First-principles data

r2SCAN meta-GGA run on Ca3Zr4TaN8 (space group R-3m) finished: volume = 12.5 Å³ per atom
r2SCAN meta-GGA run on Hf3Zr2C2 (space group P3m1) finished: volume = 17.4 Å³ per atom
r2SCAN meta-GGA run on face-centered cubic iridium finished: volume = 14.2 Å³ per atom; vs observed: volume 14.15 Å³/atom (diffraction)
r2SCAN meta-GGA run on half-Heusler ZrRuTe finished: volume = 20.8 Å³ per atom
r2SCAN meta-GGA run on Ti3Co2Cu2Sb4 (space group R3m) finished: volume = 18.7 Å³ per atom
r2SCAN meta-GGA run on monoclinic MoO2 (space group P21/c) finished: volume = 11.0 Å³ per atom; vs observed: volume 10.83 Å³/atom (diffraction)
r2SCAN meta-GGA run on NiGa2 (space group Cmcm) finished: volume = 14.5 Å³ per atom
r2SCAN meta-GGA run on Cs2Rb2Se (space group R-3m) finished: volume = 68.8 Å³ per atom
r2SCAN+rVV10 run on SrThAsP (space group F-43m) finished: volume = 28.4 Å³ per atom
r2SCAN meta-GGA run on KAg2SbS4 (space group I222) finished: volume = 25.6 Å³ per atom; vs observed: KAg2SbS4 (I-42m): volume 25.01 Å³/atom (diffraction)
r2SCAN meta-GGA run on WRe8C (space group P3m1) finished: volume = 13.9 Å³ per atom
r2SCAN meta-GGA run on Ta5C4 (space group I4/m) finished: volume = 12.1 Å³ per atom
r2SCAN meta-GGA run on CsSnBi (space group Cmc21) finished: volume = 44.1 Å³ per atom
r2SCAN+U run on Nd7Mo7O30 (space group R-3) finished: volume = 12.7 Å³ per atom
HSE06 hybrid DFT run on ZnAlSiAsTe3 (space group Cm) finished: volume = 27.9 Å³ per atom
r2SCAN+rVV10 run on TlTmS2 (space group R-3m) finished: volume = 25.0 Å³ per atom
DFT (PBEsol) run on ScTiN2 (space group R-3m) finished: volume = 10.1 Å³ per atom
r2SCAN meta-GGA run on Na2CuAl3Se6 (space group C2/c) finished: volume = 23.8 Å³ per atom
r2SCAN meta-GGA run on AcVO4 (space group P21/c) finished: volume = 14.9 Å³ per atom
r2SCAN+rVV10 run on Cs4GeSe4 (space group P-43n) finished: volume = 40.0 Å³ per atom
r2SCAN+rVV10 run on K2NaAlBi2 (space group Ibam) finished: volume = 33.6 Å³ per atom
r2SCAN meta-GGA run on YZnSi (space group P-6m2) finished: volume = 19.6 Å³ per atom
r2SCAN meta-GGA run on Cs6ZnTl6Ge6 (space group Pa-3) finished: volume = 43.0 Å³ per atom
r2SCAN meta-GGA run on Nd2Co3Al9 (space group Cmcm) finished: volume = 16.1 Å³ per atom